{"formula": "Nb5Mn4Rh", "sg": "No. 123", "xc": "PBEsol", "optical reflectivity at a wavelength of 589 nm [%]": 65.67, "refractive index n (λ = 193 nm)": 0.803, "extinction coefficient κ (λ = 193 nm)": 2.904}
{"formula": "CTe2", "sg": "P42/mnm", "xc": "HSE06+D3", "theoretical density [g/cm³]": 3.659, "average nearest-neighbour interatomic distance [angstrom]": 1.896, "unit cell dimension a [angstrom]": 7.075, "lattice constant c [angstrom]": 4.846, "mean radius of the first coordination shell around the tellurium site [angstrom]": 1.896}
{"formula": "Pd3CuIn2", "sg": "No. 156", "xc": "SevenNet-0 (machine-learned potential)", "shear modulus (VRH average) [GPa]": 16.00, "aggregate Young's modulus Y (VRH) [GPa]": 45.40, "single-crystal elastic constant C11 [GPa]": 92.07, "single-crystal elastic constant C12 [GPa]": 80.98, "single-crystal elastic constant C13 [GPa]": 98.17, "single-crystal elastic constant C33 [GPa]": 182.4}
{"formula": "C49 hafnium digermanide", "xc": "HSE06", "electronic density of states near the Fermi level (within about 0.2 eV) [states/eV per atom]": 0.239}
{"formula": "Cd2SiGeP3Bi", "sg": "No. 1", "xc": "PBEsol", "mh* (harmonic average over directions) [m0]": 0.129}
{"formula": "Mg2ZnSe2Te", "sg": "Cmc21", "xc": "LAK", "remark": "doubtful: it includes the strain energy of another functional's geometry", "E_form [eV atom⁻¹]": -1.11}
{"formula": "Zn3Al3Si2TaO14", "sg": "P321", "xc": "PBEsol", "E_form [eV atom⁻¹]": -2.48}
{"formula": "FeCoPd5", "sg": "R3m", "xc": "r²SCAN", "volume [A^3/atom]": 14.2}
{"formula": "Co6NiTa2Sn2", "sg": "No. 156", "xc": "r²SCAN", "theoretical density [g/cm³]": 11.25, "average nearest-neighbour interatomic distance [angstrom]": 2.440, "unit cell dimension a [angstrom]": 4.128, "lattice constant c [angstrom]": 10.12, "mean radius of the first coordination shell around the tin site [angstrom]": 2.652}
{"formula": "C12H12N2Te2", "sg": "No. 2", "case": "external pressure of 8 GPa", "xc": "LDA", "effective mass of electrons [m0]": 0.59}
{"formula": "Ag3GeF7", "sg": "No. 160", "case": "-1.5% axial strain in the [11-20] direction", "xc": "PBEsol", "lattice constant c [angstrom]": 9.878, "theoretical density [g/cm³]": 6.192, "average nearest-neighbour interatomic distance [angstrom]": 2.051, "shortest Ag–neighbor distance in the first coordination shell [angstrom]": 2.415, "longest center-to-vertex distance in the Ag coordination polyhedron [angstrom]": 2.624, "mean lateral strain ε_lat [%]": 0.657}
{"formula": "SrGa2", "sg": "P6/mmm", "xc": "PBEsol+D3(BJ)", "softest optical mode frequency at q = 0 (negative if unstable) [cm-1]": 73.56}
{"formula": "diamond cubic silicon", "sg": "No. 227", "xc": "PET-OMat-S (machine-learned potential)", "shear modulus (VRH average) [GPa]": 59.82, "aggregate Young's modulus Y (VRH) [GPa]": 145.8, "single-crystal elastic constant C11 [GPa]": 147.1, "single-crystal elastic constant C12 [GPa]": 55.93, "single-crystal elastic constant C44 [GPa]": 71.74, "Voigt-Reuss-Hill Poisson ratio ν_VRH": 0.219, "measured": "shear modulus 67 GPa (polycrystal, 298 K), Young's modulus 169 GPa (single crystal, bulk crystal), C11 166 GPa (cubic, single crystal, 298 K), C12 63.9 GPa (diamond cubic, single crystal, 300 K, picosecond acoustics phonon imaging), C44 79.6 GPa (diamond, single crystal, pure), Poisson's ratio 0.27 (298 K)"}
{"formula": "UCo4Sn", "sg": "No. 216", "xc": "r²SCAN", "unit cell dimension a [angstrom]": 6.888, "theoretical density [g/cm³]": 12.04, "average nearest-neighbour interatomic distance [angstrom]": 2.550, "shortest Co–neighbor distance in the first coordination shell [angstrom]": 2.397, "longest center-to-vertex distance in the Co coordination polyhedron [angstrom]": 2.474}
{"formula": "Sr5LaN4", "sg": "No. 12", "case": "(100) biaxial strain, ε = +1%", "xc": "r²SCAN", "unit cell dimension a [angstrom]": 16.55, "unit-cell edge length b [angstrom]": 3.835, "lattice constant c [angstrom]": 7.844, "theoretical density [g/cm³]": 4.302, "average nearest-neighbour interatomic distance [angstrom]": 2.567, "shortest Sr–neighbor distance in the first coordination shell [angstrom]": 2.513}
{"formula": "Li4CuCl5", "sg": "No. 160", "xc": "vdW-DF-C09", "mh* (harmonic average over directions) [m0]": 1.783}
{"formula": "VPd7Ge2", "sg": "No. 139", "xc": "MACE-MPA-0 (machine-learned potential)", "remark": "without LO-TO splitting", "highest Γ-point phonon frequency [cm-1]": 219}
{"formula": "Ca2IrO4", "sg": "Cmce", "case": "at 8 GPa", "xc": "PBEsol", "electronic density of states near the Fermi level (within about 0.4 eV) [states/eV per atom]": 0.467}
{"formula": "Mn3Co4Pb", "sg": "No. 123", "xc": "r²SCAN", "volume [A^3/atom]": 12.9}
{"formula": "Mn3Co4Si", "sg": "P4/mmm", "xc": "r²SCAN", "theoretical density [g/cm³]": 7.903, "average nearest-neighbour interatomic distance [angstrom]": 2.421, "unit cell dimension a [angstrom]": 5.636, "lattice constant c [angstrom]": 2.836, "average distance from the Si site to its 8 nearest neighbors [angstrom]": 2.395}
{"formula": "rock-salt indium nitride", "xc": "r²SCAN", "theoretical density [g/cm³]": 8.443, "average nearest-neighbour interatomic distance [angstrom]": 2.331, "unit cell dimension a [angstrom]": 4.662, "average distance from the In site to its 6 nearest neighbors [angstrom]": 2.331, "measured": "InN (P63mc): density 6.88 g/cm³"}
{"formula": "monoclinic benzene (C6H6)", "sg": "P21/c", "xc": "HSE06+D3", "remark": "doubtful: two programs disagree under rVV10", "unit cell dimension a [angstrom]": 5.639, "unit-cell edge length b [angstrom]": 5.563, "lattice constant c [angstrom]": 7.859}
{"formula": "AgAlGeSe4", "sg": "I-4", "xc": "HSEsol", "remark": "doubtful", "mh* (harmonic average over directions) [m0]": 1.183}
{"formula": "Mn4NiC2As", "sg": "No. 187", "case": "(11-20) biaxial strain, ε = +1.6%", "xc": "MACE-MPA-0 (machine-learned potential)", "volume [A^3/atom]": 11.0}
{"formula": "Na2TaBr6", "sg": "Fm-3m", "xc": "SevenNet-l3i5 (machine-learned potential)", "E_form [eV atom⁻¹]": -1.21}
{"formula": "Rb2MgPo2", "sg": "No. 72", "xc": "PBEsol", "effective mass of electrons [m0]": 0.17}
{"formula": "Co2Pt4AuNi", "sg": "No. 99", "xc": "r²SCAN", "volume [A^3/atom]": 14.1}
{"formula": "ZrV2O6", "sg": "Cm", "case": "spins parallel", "xc": "PBEsol", "magnetic moment per atom [μB/atom]": 0.22}
{"formula": "ZrAuIn", "sg": "No. 216", "xc": "optB86b-vdW", "calculated energy band gap [eV]": 0.46}
{"formula": "Ni4AgSn", "sg": "No. 12", "xc": "SevenNet-0 (machine-learned potential)", "bulk modulus B0 [GPa]": 137}
{"formula": "Zr4CdC2As", "sg": "No. 187", "xc": "r²SCAN", "theoretical density [g/cm³]": 6.835, "average nearest-neighbour interatomic distance [angstrom]": 2.491, "unit cell dimension a [angstrom]": 3.409, "lattice constant c [angstrom]": 13.91, "average distance from the Zr site to its 3 nearest neighbors [angstrom]": 2.334}
{"formula": "ordered PdSe0.5S1.5", "sg": "No. 4", "case": "-2.4% biaxial strain in (001), no Poisson relaxation", "xc": "M06-SX", "calculated energy band gap [eV]": 1.36}